{"compound": "trigonal scandium aluminum selenide (ScAlSe3)", "space_group": "P3m1", "system": "isolated sheet, 1 layer", "method": "DFT (LDA)", "formation energy from the elements [eV atom⁻¹]": -1.2}
{"compound": "Mg4CaZnCl12", "system": "sheet", "method": "DFT-r2SCAN", "formation energy from the elements [eV atom⁻¹]": -2.1}
{"compound": "hexagonal intermetallic HfRe2", "space_group": "P6_3/mmc", "method": "DFT-PBEsol", "formation energy from the elements [eV atom⁻¹]": -0.4}
{"compound": "trigonal gallium aluminum antimonide (Ga2AlSb3)", "space_group": "P3m1", "system": "substitutional Cd on the Al site (CdAl) (site 1 of 2), 1 in 6", "method": "PBE+D3", "remark": "doubtful: it includes the strain energy of another functional's geometry", "energy of substitution [eV]": 0.7}
{"compound": "tetragonal lanthanum aluminium oxide", "space_group": "I4/mcm", "system": "neutral Al-site vacancy (VAl), 40-atom cell", "method": "DFT-r2SCAN", "average outward movement of the atoms coordinating the defect site [Å]": 0.118, "largest displacement of a host atom [Å]": 0.165}
{"compound": "theta-TaN", "space_group": "P-6m2", "system": "neutral N interstitial, 36-atom cell", "method": "DFT-PBE", "D(E) averaged from about 0.4 eV below to about 0.4 eV above EF [states/eV per atom]": 0.108}
{"compound": "β-plumbous fluoride(111) surface", "system": "13.8 Å film", "method": "DFT-HSE06", "computed band-gap energy [eV]": 5.7, "measured": "bulk PbF2 (CaF2 type, Fm-3m): band gap 5.0 eV (approximate)"}
{"compound": "monoclinic Sn2S3Se", "space_group": "Cm", "system": "isolated sheet, 1 layer", "method": "HSE06@PBE", "computed band-gap energy [eV]": 1.9}
{"compound": "hexagonal intermetallic ZrScHg6", "space_group": "P-6m2", "method": "DFT-r2SCAN", "atomic volume [Å³ per atom]": 21}
{"compound": "trigonal scandium gallium arsenide (ScGaAs2)", "space_group": "P3m1", "method": "DFT-r2SCAN", "atomic volume [Å³ per atom]": 26}
{"compound": "monoclinic yttrium titanium nickel oxide (Y2TiNiO6)", "space_group": "P2_1/c", "method": "DFT-PBE", "remark": "doubtful", "direction-averaged hole mass mh (harmonic mean) [mₑ]": 1.228}
{"compound": "CuInTe2", "space_group": "C2/m", "system": "(010) surface, 8.3 Å film", "method": "DFT-PBEsol", "remark": "doubtful: it includes the strain energy of another functional's geometry", "γ_surf [J/m2]": 0.4}
{"compound": "monoclinic Sn3S2Se4", "space_group": "C2/m", "system": "isolated sheet, 1 layer", "method": "PET-OMat-S+D3(BJ) (machine-learned potential)", "cleaving energy [J/m2]": 0.3}
{"compound": "orthorhombic SiGe2N4", "space_group": "Imma", "method": "DFT-PBEsol", "computed band-gap energy [eV]": 2.3}
{"compound": "GaAlNP", "space_group": "P3m1", "system": "(11-20) surface, 3.5 Å film", "method": "DFT-HSE06", "computed band-gap energy [eV]": 3.3}
{"compound": "CuAu-ordered Ga2SbAs", "space_group": "P-4m2", "system": "Se substituting for Sb, 1 in 8", "method": "PBE+D3(BJ)", "remark": "doubtful: it includes the strain energy of another functional's geometry", "energy of substitution [eV]": -0.3}
{"compound": "monoclinic Hf2ZrS3Se3", "space_group": "Cm", "method": "PET-OMAD-S+D3(BJ) (machine-learned potential)", "bulk modulus K [GPa]": 45}
{"compound": "tetragonal potassium iron arsenide (KFe2As2)", "space_group": "I4/mmm", "system": "(101) surface, 3.6 Å film", "method": "DFT-PBE", "D(E) averaged from about 0.2 eV below to about 0.2 eV above EF [states/eV per atom]": 0.625, "spin polarization P close to the Fermi level [%]": -72.78, "maximum local spin moment [Bohr magnetons]": 2.137}
{"compound": "cubic cobalt metal(110) surface", "space_group": "Fm-3m", "system": "7.4 Å film", "method": "DFT-PBEsol", "net magnetization [Bohr magnetons per atom]": 1.7}
{"compound": "CdCl2-type nickelous chloride", "system": "under -4.5% of biaxial strain in the (0001) plane", "method": "DFT-HSE06", "computed widest DOS gap near the Fermi level EF [eV]": 3.762, "computed HOMO-LUMO gap [eV]": 3.762, "maximum local spin moment [Bohr magnetons]": 1.609, "measured": "unstrained NiCl2 (R-3m): band gap 4.7 eV (single crystal, 100 K, photoconductivity), ordered moment 2.11 μB (for Ni)"}
{"compound": "monoclinic Bi3SbSeTe5", "space_group": "Cm", "method": "MACE-MPA-0+D3(BJ) (machine-learned potential)", "remark": "without LO-TO splitting", "highest Γ-point phonon frequency [cm-1]": 167}
{"compound": "monoclinic InAlB2Sb4", "space_group": "Cm", "method": "DFT-PBEsol", "smallest interatomic separation [Å]": 2.269}
{"compound": "B32 LiZn(111) surface", "system": "7.1 Å film", "method": "revPBE", "remark": "doubtful: the k-mesh, or the interpolation on it, may be too coarse", "D(E) averaged from about 0.2 eV below to about 0.2 eV above EF [states/eV per atom]": 0.310}
{"compound": "monoclinic indium gallium selenide (InGa3Se4)", "space_group": "Cm", "system": "isolated sheet, 2 layers", "method": "HSE06@PBE", "computed smallest direct gap [eV]": 2.095}